| compound | space group | observed | theory | theoretical band gap [eV] |
|---|---|---|---|---|
| cubic LaAlO3 | Pm-3m | LaAlO3 (R-3c): band gap = 5.6 eV (single crystal, optical measurement) | GW (G₀W₀@PBE) | 4.77 |